| crystal | space group | case | functional | remark | result | lab value |
|---|---|---|---|---|---|---|
| Ga$_2$AlIn$_2$P$_4$As | Cm, no. 8 | - | LDA | doubtful: it includes the strain energy of another functional's geometry | formation energy per atom -0.34 eV/atom | - |
| SnCdCu$_2$S$_2$Se$_2$ | C2, no. 5 | +1.5% biaxial (001) strain at constant perpendicular cell length | r2SCAN | - | total energy per atom referenced to zero strain 4.533 meV per atom; mean in-plane stress σ$_∥$ (positive = tensile) 2.045 GPa | - |
| VTi2SiC4 | P3m1 | - | AM05 | - | volume per atom 11.7 A^3/atom | - |
| ScLuB$_2$O$_6$ | R-3, no. 148 | - | HSE06 | - | lattice parameter a 4.835 Å; length of lattice vector c 15.81 Å; density 5.253 g/cm3; average distance from each atom to its closest neighbor 1.537 Å; shortest Sc nearest-neighbour distance 2.121 Å; maximum first-shell Sc–neighbour separation r$_{max}$ 2.121 Å | - |
| NbTi$_4$S$_5$Se$_5$ | P3m1, no. 156 | - | r2SCAN+rVV10 | - | density 4.500 g/cm3; average distance from each atom to its closest neighbor 2.481 Å; lattice parameter a 3.463 Å; length of lattice vector c 29.82 Å; ⟨d$_{NN}$⟩ (Nb site, 6-fold coordination) 2.544 Å | - |
| ZnCd$_2$CaTe$_4$ | R3m, no. 160 | - | HISS | - | computed electronic band gap 1.95 eV | - |
| BeMg3TeS3 | R3m | - | PBEsol | - | single-crystal elastic constant C13 41.05 GPa; single-crystal elastic constant C33 97.36 GPa; single-crystal elastic constant C44 17.95 GPa; Poisson's ratio (Voigt–Reuss–Hill average) 0.336; isotropic aggregate V$_P$ 5.507 km s⁻¹; polycrystalline shear wave velocity 2.737 km s⁻¹ | - |
| TiPTe | Immm, no. 71 | - | r2SCAN | - | electronic DOS in a window of about ±0.2 eV centered on the Fermi energy 0.113 states/eV per atom | - |
| CdI2-type PdTe$_2$ | - | uniaxially strained by +2% along [11-20], zero transverse strain | LDA+SOC | - | electronic DOS in a window of about ±0.2 eV centered on the Fermi energy 0.514 states/eV per atom; ⟨v$_F$⟩ 5.713 10⁵ m/s | - |
| Hg$_2$Zn$_2$SeTe$_3$ | P3m1, no. 156 | -2.4% isotropic strain within the (10-10) plane | SG4 | - | volume per atom 29.1 A^3/atom | - |
| Al$_4$IrNi$_2$Co | Pmmm, no. 47 | - | r2SCAN | - | volume per atom 12.1 A^3/atom | - |
| GeBi$_2$Te$_4$ | R-3m, no. 166 | fixed SnBi$_2$Te$_4$ cell | HSE06 | - | computed electronic band gap 1.12 eV | unstrained GeBi2Te4 (R-3m): band gap = 0.2 eV |
| B19 PtV | Pmma, no. 51 | ε_[010] = +1.6%, uniaxial | r2SCAN | - | maximum first-shell Pt–neighbour separation r$_{max}$ 2.788 Å; mean transverse strain ε$_{trans}$ -0.342 % | - |
| ordered W$_{0.5}$Mo$_{0.5}$Pd$_2$ | P4/mmm, no. 123 | - | PBEsol | - | bulk modulus 238 GPa | - |
| PtSnO$_4$ | Fdd2, no. 43 | - | PBEsol | - | directionally averaged hole effective mass (harmonic mean) 2.428 mₑ; modulus of rigidity (Hill average) 75.44 GPa; E$_{VRH}$ 176.8 GPa; maximum phonon frequency at Γ (simulation cell) 765.6 cm⁻¹; formation energy referenced to the Pnnm phases of PtO$_2$ and SnO$_2$ 26.69 meV per atom; Poisson's ratio (Voigt–Reuss–Hill average) 0.172 | - |
| RuZrBr$_6$ | P31m, no. 157 | - | vdW-DF2 | - | formation energy per atom -1.47 eV/atom | - |
| ordered Al$_{0.25}$In$_{0.75}$N | P-43m, no. 215 | - | r2SCAN | doubtful | average high-frequency dielectric constant 6.832; directionally averaged long-wavelength refractive index 2.614 | - |
| AlCoCaSi$_2$ | I-4m2, no. 119 | - | HSE06 | - | electronic DOS in a window of about ±0.2 eV centered on the Fermi energy 0.334 states/eV per atom; modulus of rigidity (Hill average) 66.33 GPa; E$_{VRH}$ 164.8 GPa; single-crystal elastic constant C11 176.2 GPa; single-crystal elastic constant C12 59.31 GPa; single-crystal elastic constant C13 66.44 GPa | - |
| CuMgBa$_2$ | R3m, no. 160 | - | PBEsol | - | bulk modulus 14 GPa | - |
| Sr3ZnN | Pm-3m | - | PBEsol | - | direction-averaged ω$_p$ 3.003 eV; directionally averaged resistivity–mean free path product 21.87 10⁻¹⁶ Ω m²; Poisson's ratio (Voigt–Reuss–Hill average) 0.232; isotropic aggregate V$_P$ 4.225 km s⁻¹; polycrystalline shear wave velocity 2.496 km s⁻¹; Debye temperature (elastic) 271.9 K | - |
| BiMg$_2$K$_3$O$_6$ | C2/m, no. 12 | - | PBEsol | - | lowest optical phonon frequency at Γ (imaginary shown as negative) 111.1 cm⁻¹ | - |
| cubic HfCs$_2$Br$_6$ | - | starting from the Fm-3m structure | LDA | - | average high-frequency dielectric constant 3.406; directionally averaged long-wavelength refractive index 1.846; extraordinary minus ordinary refractive index 0.000 | - |
| fluorite CaF$_2$ | - | - | r2SCAN+D4 | - | computed electronic band gap 8.01 eV | band gap = 12.11 eV (fluorite, 298 K) |
| ZrTaSnSe6 | P3m1 | - | HSE06+D3(BJ) | - | electronic DOS in a window of about ±0.2 eV centered on the Fermi energy 0.242 states/eV per atom | - |